Volume, by material and method

### Cs2AlF5 (Pmn21)
| source | value | notes |
|---|---|---|
| r2SCAN | 19.21 Å³/atom | calculated |
| lab | 19.29 Å³/atom | 295 K, diffraction |

### 2H-LiNbS2 (P63/mmc)
| source | value | notes |
|---|---|---|
| LDA | 14.98 Å³/atom | calculated |
| HSE06 | 15.55 Å³/atom | calculated |
| PBEsol | 15.43 Å³/atom | calculated |
| lab | 15.49 Å³/atom | diffraction |

### ThRh2 (P63/mmc)
| source | value | notes |
|---|---|---|
| MACE-MPA-0 (machine-learned potential) | 19.31 Å³/atom | calculated |
| PBEsol | 18.4 Å³/atom | calculated |
| r2SCAN | 18.93 Å³/atom | calculated |
| lab | 18.09 Å³/atom | diffraction |

### La2MgCu2 (P4/mbm)
| source | value | notes |
|---|---|---|
| PBE | 24.87 Å³/atom | calculated |
| PBEsol | 23.59 Å³/atom | calculated |
| r2SCAN | 24.67 Å³/atom | calculated |
| lab | 24.86 Å³/atom | diffraction |